When C2 Hg1 N2 Se2 in P2_1/c, #14 is calculated with HSE06+D3(BJ), the calculated electronic band gap is 3.2 eV.
When Co3 Ti2 Y1 in P4/mmm, #123 is calculated with DFT-LDA, the calculated electronic band gap is 0.0 eV.
When Se8 V1 Zr3 in R-3m, #166 is calculated with r2SCAN+rVV10, the D(E) averaged from about 0.4 eV below to about 0.4 eV above E_F is 0.320 states/eV per atom, the spin polarisation in the vicinity of the Fermi level is 65.97 % and the maximum spin magnetic moment on a single atom is 1.469 μ_B.
We ran vdW-DF2 on YCr4C4 in I4/m (remark: doubtful: it includes the strain energy of another functional's geometry) and found that its ΔE_f is -0.2 eV/atom.
When Pt3 Sb4 Sr2 Zr1 in P-4m2, #115 (biaxially strained by -1.2% in the (001) plane) is calculated with HSE12s+SOC, the calculated electronic band gap is 0.0 eV.
When Ba2 Ga1 O6 Ta1 in Fm-3m, #225 is calculated with SevenNet-l3i5 (machine-learned potential), the ΔE_f is -2.7 eV/atom.
When Ag1 O1 Sc1 Se1 in P4/nmm, #129 is calculated with r²SCAN, the lowest zone-center optical phonon frequency (negative if imaginary) is 13.68 1/cm.
We ran PET-OMat-S (machine-learned potential) on Al5 Co1 in P4/mmm, #123 and found that its stiffness matrix element C44 is 17.92 GPa, its Hill-averaged Poisson ratio is 0.351, its longitudinal wave velocity of the polycrystalline aggregate is 6.100 km s⁻¹, its isotropic aggregate V_S is 2.920 km s⁻¹ and its Debye temperature derived from elastic moduli is 397.8 K.
We ran GGA-PBEsol on ordered ScBiTe0.5Se0.5 in P4mm, #99 (biaxially strained by +2% in the (100) plane) (remark: doubtful: the cell's symmetry or starting geometry may have kept it from a lower structure) and found that its D(E) averaged from about 0.2 eV below to about 0.2 eV above E_F is 0.156 states/eV per atom, its strain-induced change in total energy is 5.354 meV per atom and its average in-plane stress (tensile positive) is 1.726 GPa.
We ran r²SCAN on ordered NaSn1.5Ge0.5Te3 in C2/m, #12 and found that its ΔE_f is -0.4 eV/atom.
We ran r²SCAN on Cd1 Pd3 in Pm-3m, #221 (using the Pd3In cell parameters) and found that its D(E) averaged from about 0.2 eV below to about 0.2 eV above E_F is 0.942 states/eV per atom.
When Pt1 Zn1 in Pmmn, #59 is calculated with HSE, the D(E) averaged from about 0.2 eV below to about 0.2 eV above E_F is 0.264 states/eV per atom, the Fermi velocity averaged over the Fermi surface is 9.871 10⁵ m/s, the modulus of rigidity (Hill average) is 51.84 GPa, the Hill Young's modulus E_H is 140.9 GPa, the Hill-averaged Poisson ratio is 0.359 and the longitudinal wave velocity of the polycrystalline aggregate is 3.999 km s⁻¹.
When As2SSe2 in C2/m is calculated with rMS-RPBEl, the electron effective mass is 0.16 m_e.
When L12-ordered CoPt3 (biaxially strained by +1% in the (110) plane) is calculated with PET-OMat-S (machine-learned potential), the average volume per atom is 15 Å³/atom. In the lab, unstrained CoPt3 (Pm-3m) shows a volume of 14.06 Å³/atom (diffraction).
We ran LAK on Al3 Mo2 in I4/mmm, #139 and found that its average volume per atom is 16 Å³/atom.
We ran GW (G₀W₀@PBEsol) on GeSi5 in P3m1 and found that its calculated minimum vertical band gap is 1.391 eV.
When C4H21NO6 in P2_1/m, #11 (at 1 GPa) is calculated with r2SCAN+D4, the calculated electronic band gap is 5.2 eV.
When Cu8 Ru1 in I4/mmm, #139 is calculated with r²SCAN, the crystallographic density D_x is 9.530 g/cc, the average nearest-neighbor distance ⟨d_NN⟩ is 2.522 Å, the a-axis lattice constant is 7.653 Å, the lattice constant c is 3.626 Å and the ⟨d⟩ from the Ru site to its 12 NNs is 2.575 Å.
When CdMn2GeO6 in R3 is calculated with PET-OMat-S (machine-learned potential), the bulk modulus B_0 is 144 GPa.
When Cl6 Hg1 Na2 Sn1 in R3, #146 is calculated with r²SCAN, the stiffness matrix element C33 is 37.62 GPa, the stiffness matrix element C44 is 9.68 GPa, the Hill-averaged Poisson ratio is 0.373, the longitudinal wave velocity of the polycrystalline aggregate is 3.299 km s⁻¹, the isotropic aggregate V_S is 1.483 km s⁻¹ and the Debye temperature derived from elastic moduli is 166.8 K.
When SrBaNb2O6 in P4/mmm is calculated with SevenNet-l3i5 (machine-learned potential), the stiffness matrix element C44 is 53.10 GPa, the Hill-averaged Poisson ratio is 0.311, the longitudinal wave velocity of the polycrystalline aggregate is 6.644 km s⁻¹, the isotropic aggregate V_S is 3.479 km s⁻¹ and the Debye temperature derived from elastic moduli is 480.5 K.
When As3 Hg3 Pb2 Sb3 Sn1 in Cm, #8 is calculated with r²SCAN, the bulk modulus B_0 is 41 GPa.
When In1 O1 Te2 Y1 in P4/nmm, #129 is calculated with r²SCAN, the average volume per atom is 27 Å³/atom.
When CaIn2SnO6 in R-3 is calculated with r2SCAN+rVV10, the electron effective mass is 0.33 m_e.